{"compound": "Zr2Hf2PtSe10", "space_group": "P3m1", "system": "+0.75% uniaxial strain along [11-20]", "method": "HSE", "calculated lowest direct band-gap energy E_dir [eV]": 1.436}
{"compound": "monoclinic AlIn2PAs2", "space_group": "No. 6", "system": "with the lattice vectors of In2GaPAs2", "method": "HSE", "calculated lowest direct band-gap energy E_dir [eV]": 1.231, "median optical excitation energy [eV]": 4.694}
{"compound": "CsPdO6Br", "space_group": "P312", "method": "HSE", "calculated lowest direct band-gap energy E_dir [eV]": 3.259}
{"compound": "triclinic C12H14Cl4N4O2Pt", "space_group": "No. 2", "system": "pressure: 3 GPa", "method": "MN15", "calculated lowest direct band-gap energy E_dir [eV]": 4.695}
{"compound": "ZnGeP2", "space_group": "Aem2", "method": "HSE", "calculated lowest direct band-gap energy E_dir [eV]": 1.030, "lab value": "ZnGeP2 (chalcopyrite, I-42d): smallest direct gap = 2.37 eV (298 K)"}
{"compound": "orthorhombic MgPb2Se3", "space_group": "No. 71", "system": "(001)-plane biaxial strain: +3%, cell clamped out of plane", "method": "DFT-LDA", "calculated lowest direct band-gap energy E_dir [eV]": 0.978}
{"compound": "tetragonal CClN", "space_group": "No. 107", "method": "HSE06+D3", "calculated lowest direct band-gap energy E_dir [eV]": 7.242}
{"compound": "monoclinic C3H9ClSi", "space_group": "No. 11", "system": "applied [001]–[010] shear of +3.6%", "method": "r²SCAN", "calculated lowest direct band-gap energy E_dir [eV]": 6.410}
{"compound": "InGaAl8As4P6", "space_group": "Pm", "system": "-1.5% biaxial strain in the (001) plane", "method": "GW (G0W0 from PBEsol)", "calculated lowest direct band-gap energy E_dir [eV]": 1.753}
{"compound": "Cs2Hg2Se3", "space_group": "C2/m", "method": "B1WC", "calculated lowest direct band-gap energy E_dir [eV]": 1.127}
{"compound": "cubic PbNiTi", "space_group": "No. 216", "system": "with the lattice vectors of TiPtPb", "method": "r²SCAN0", "calculated lowest direct band-gap energy E_dir [eV]": 2.078, "maximum spin magnetic moment on a single atom [μB]": 0.000}
{"compound": "ZnCdHg4Se2Te4", "space_group": "C2", "method": "r²SCAN+rVV10", "calculated lowest direct band-gap energy E_dir [eV]": 1.319}
{"compound": "monoclinic CdSnMg2S4", "space_group": "No. 12", "method": "DFT-LDA", "calculated lowest direct band-gap energy E_dir [eV]": 1.809}
{"compound": "monoclinic C6NH6Br3", "space_group": "No. 11", "system": "-1% biaxial strain parallel to (001)", "method": "r²SCAN+D3(BJ)", "calculated lowest direct band-gap energy E_dir [eV]": 3.757}
{"compound": "rhombohedral CdPb4Se2Te3", "space_group": "No. 160", "method": "M06-HF", "calculated lowest direct band-gap energy E_dir [eV]": 6.082}
{"compound": "tetragonal Al4BP5", "space_group": "No. 119", "method": "HSE", "calculated lowest direct band-gap energy E_dir [eV]": 1.818}
{"compound": "orthorhombic TaBiCa2O6", "space_group": "No. 38", "method": "GGA-PBEsol", "calculated lowest direct band-gap energy E_dir [eV]": 3.377}
{"compound": "tetragonal Cr2CaSrO8", "space_group": "No. 119", "method": "HSE", "calculated lowest direct band-gap energy E_dir [eV]": 3.929, "shear modulus (VRH average) [GPa]": 25.21, "VRH-averaged elastic modulus E [GPa]": 67.06, "C11 [GPa]": 118.7, "C12 [GPa]": 16.64, "C13 [GPa]": 41.08}
{"compound": "orthorhombic-I HfO2", "space_group": "Pbca", "method": "HSE", "calculated lowest direct band-gap energy E_dir [eV]": 6.130, "lab value": "HfO2 (monoclinic, P21/c): smallest direct gap = 5.61 eV (powder, 300 K, diffuse reflectance)"}
{"compound": "cubic CdBe3S4", "space_group": "No. 215", "system": "with the lattice vectors of Be3ZnS4", "method": "MS-PBEl", "calculated lowest direct band-gap energy E_dir [eV]": 3.541}
{"compound": "K5AuAs2", "space_group": "R-3m", "method": "rev-vdW-DF2", "calculated lowest direct band-gap energy E_dir [eV]": 0.845}
{"compound": "tetragonal ScSr2O3F", "space_group": "No. 129", "method": "r²SCAN", "calculated lowest direct band-gap energy E_dir [eV]": 4.480}
{"compound": "C31H19N3", "space_group": "Cc", "system": "-1.5% biaxial strain in the (001) plane", "method": "rVV10", "calculated lowest direct band-gap energy E_dir [eV]": 2.234}
{"compound": "tetragonal Pb2KF5", "space_group": "No. 139", "method": "DD-r²SCANH", "calculated lowest direct band-gap energy E_dir [eV]": 6.567}
{"compound": "CTe2", "space_group": "Pbcn", "system": "at 0.5 GPa", "method": "TASK", "calculated lowest direct band-gap energy E_dir [eV]": 1.351}
{"compound": "monoclinic Pb3STeSe", "space_group": "No. 12", "system": "+1.2% biaxial strain parallel to (100)", "method": "DFT-LDA", "calculated lowest direct band-gap energy E_dir [eV]": 0.456}
{"compound": "hexagonal CsPbCO3H", "space_group": "No. 187", "method": "GGA-PBEsol", "calculated lowest direct band-gap energy E_dir [eV]": 1.141}
{"compound": "BaSr3SeTe3", "space_group": "Amm2", "system": "-1% biaxial strain in the (010) plane", "method": "HSE", "calculated lowest direct band-gap energy E_dir [eV]": 2.418, "hole effective mass m_h* harmonically averaged over directions [m_e]": 0.388, "strain-induced change in total energy [meV/atom]": 2.245, "mean in-plane stress σ_∥ (positive = tensile) [GPa]": -0.965}
{"compound": "rhombohedral N", "space_group": "No. 167", "system": "pressure: 2 GPa", "method": "evGW0@r²SCAN", "calculated lowest direct band-gap energy E_dir [eV]": 13.34, "lab value": "N2 (Pa-3): optical gap = 8.5 eV (film, 6 K, VUV absorption)"}
{"compound": "trigonal GaIn6ScN8", "space_group": "No. 156", "method": "r²SCAN", "calculated lowest direct band-gap energy E_dir [eV]": 0.565}
{"compound": "Cs2PbTe2", "space_group": "Ibam", "system": "+2.4% biaxial strain in the (001) plane, other dimensions held", "method": "GW (G0W0 from r²SCAN)", "calculated lowest direct band-gap energy E_dir [eV]": 2.620}
{"compound": "orthorhombic AgYBaSe3", "space_group": "No. 63", "system": "+2% biaxial strain parallel to (001)", "method": "HSE", "calculated lowest direct band-gap energy E_dir [eV]": 2.427}